First-principles data

B2 AlRh (space group Pm-3m); PBEsol; electronic DOS in a window of about ±0.2 eV centered on the Fermi energy: 0.276 states/eV per atom; avg. Fermi velocity v_F: 5.632 10⁵ m/s
LaScB2S6 (space group R-3); r2SCAN; theoretical band gap: 2.30 eV
FeLaO3 (space group Pm-3m); PBEsol; length of lattice vector a: 3.807 angstrom; ρ: 7.304 g/cm³; average nearest-neighbor distance: 2.061 angstrom; shortest Fe nearest-neighbor distance: 1.904 angstrom; vs measured: FeLaO3 (orthorhombic, Pnma): density = 6.63 g/cm³
V2NiO6, free-standing 2D crystal, strained +1% along both in-plane axes; PBEsol; electron affinity χ: 5.33 eV
VMoS3Te (space group P3m1); r2SCAN (remark: doubtful: it includes the strain energy of another functional's geometry); heat of formation: -0.78 eV per atom
AlGaN2 (space group F-43m); PBEsol (remark: doubtful: it includes the strain energy of another functional's geometry); heat of formation: -1.20 eV per atom
Zn2SSe (space group P63mc), +2% biaxial strain parallel to (0001); PET-OMat-S (machine-learned potential); mean atomic volume: 22.5 Å³ per atom
LiHf2 (space group I4/mmm), in the unit cell of Hf2Ag; MACE-MPA-0 (machine-learned potential) (remark: without LO-TO splitting); maximum zone-center phonon frequency (no LO-TO splitting): 358 cm⁻¹
MoLaZnTlO6 (space group F-43m); PBE; mean atomic volume: 13.0 Å³ per atom
ZrNBr, sheet, +2% biaxial strain in its plane; LDA; average nearest-neighbor distance: 2.337 angstrom; vertical distance between the top and bottom atoms: 5.777 angstrom; min. Br–1NN distance: 2.739 angstrom; longest Br bond length in the first coordination shell: 2.739 angstrom
Zn2CdS2Te (space group P3m1); PET-OMat-S (machine-learned potential); B_0: 50 GPa
yavapaiite-type MoBaP2O8, uniaxial strain ∥ [001]: +1%; PBEsol; mean atomic volume: 14.3 Å³ per atom; vs measured: unstrained MoBaP2O8 (C2/m): volume = 14.06 Å³/atom (diffraction)
orthorhombic WP2; r2SCAN; electronic DOS in a window of about ±0.2 eV centered on the Fermi energy: 0.168 states/eV per atom; energy relative to the C2/m phase: -21.39 meV atom⁻¹
Sn3SiO8 (space group Cmmm), +1% biaxial strain in the (100) plane; PBE+D3(BJ); hole conductivity effective mass (directional harmonic mean): 1.760 m₀; strain energy per atom: 3.450 meV atom⁻¹; mean in-plane normal stress in the tension-positive convention: 4.646 GPa
Ta2S5 (space group I4/mmm); PBE; heat of formation: -0.51 eV per atom
HgCl2, free-standing 2D crystal; PBE0@PBE; ionization energy: 8.88 eV